Calculated properties

Formula  Space group  System  Functional  Result  expt.
ZrTaAsS  P3m1  (0001) surface  r²SCAN+rVV10  surface formation energy 2.1 J/m2  -
Y₄CON₂  R3̄m, #166  -  DFT-r2SCAN  volumetric mass density 5.62 g/cm³; cohesive energy 6.46 eV/atom  -
ordered NiTa₀.₂₅Nb₀.₇₅SbO₆  P2, #3  -  r²SCAN+U  bulk elastic modulus 197 GPa  -
ordered Ta₀.₅Nb₀.₅S₂  P6̄m2, #187  -  vdW-DF-cx  formation energy per atom -1.1 eV/atom  -
MnBe2  Fd-3m  -  DFT-r2SCAN  formation energy per atom -0.2 eV/atom  -
(100)-oriented SiS₂ surface  I4̄2d, #122  -  DFT-r2SCAN  surface formation energy 0.3 J/m2  -
α-AlF₃  R3̄c, #167  -  DFT-r2SCAN  bulk elastic modulus 47 GPa  bulk modulus = 53.06 GPa (powder, 295 K, diamond-anvil X-ray diffraction)
tetragonal zircon BiVO4  I41/amd  (310) surface  r²SCAN+rVV10  surface formation energy 0.6 J/m2  -
NbO-type MoN  -  -  G0W0 from r²SCAN  inelastic lifetime τ of 2 eV electrons in the G0W0 approximation 7.8 fs; single-shot GW inelastic MFP of excited electrons at 2 eV 3.2 nm; single-shot GW inelastic MFP of excited electrons at 5 eV 1.2 nm; hot-hole lifetime at 2 eV (G0W0) 11.0 fs; hole IMFP at 2 eV (G0W0) 4.1 nm  -
VW₆O₁₂ (vanadium tungsten oxide)  R3, #146  -  DFT-r2SCAN  maximum on-site magnetic moment 1.83 Bohr magnetons; magnetization 0.14 T; energetic preference for ferromagnetism over the lowest-lying alternative ordering 1 meV per magnetic atom  -
CdGe₆Te₇  Cm, #8  -  r²SCAN+rVV10  net spin moment 0.0 μB per atom  -
CaV₂O₆ (calcium vanadium oxide)  C2/m, #12  -  r²SCAN+U  static ε_r 19  static permittivity = 10.2 (powder, microwave dielectric measurement)
Ni₄GeTe₂  R3̄m, #166  -  DFT-PBEsol  volumetric mass density 7.99 g/cm³; energy above the lowest-energy combination of other phases 37 meV per atom; D(E_F) 0.57 per eV per atom  -
Y₂Si₂O₇  Fd3̄m, #227  -  DFT-r2SCAN  mean atomic volume 10 A^3/atom  Y2Si2O7 (C2/m): volume = 12.92 Å³/atom (280 K, diffraction)
HgW₂Se₄ (mercury tungsten selenide)  P3̄m1, #164  temperature: 600, bands: hse06, carriers: electrons, doping: 19  AMSET without the carriers' screening of phonons (r²SCAN's bands fitted to HSE06's, with spin-orbit coupling)  polar optical phonon scattering rate of electrons in the pure crystal at 600 K 5.9 per ps; Seebeck coefficient calculated with AMSET at 600 K and an electron concentration of 10¹⁹ cm⁻³ -424 μV K⁻¹  -
MgN₂ (magnesium nitride)  R3̄m, #166  -  vdW-DF3-opt2  formation energy per atom -0.4 eV/atom  -